KInS2 in R-3m, rhombohedral, (11-20) face, 7.8 Å film / DFT-PBE (remark: doubtful: it includes the strain energy of another functional's geometry) / specific surface energy 0.1 J/m2
ordered SrHf0.5Zr0.5O3 in I4/m, tetragonal / DFT-PBE / D_calc 6.397 g/cm^3 / mean nearest-neighbor separation 2.196 Å / a-axis lattice constant 5.794 Å / c-axis lattice parameter 8.366 Å / mean Zr–neighbor distance (6 nearest neighbors) 2.106 Å / mean Hf–neighbor distance (6 nearest neighbors) 2.088 Å
Co, (111)-oriented film, about 14 Å thick, with Ni for the outermost Co / DFT-PBE / calculated band gap 0.0 eV
WC-type MoN / MACE-MPA-0 (machine-learned potential) / cell volume per atom 10 Å³/atom [experiment: MoN (P63mc): volume = 10.01 Å³/atom (diffraction)]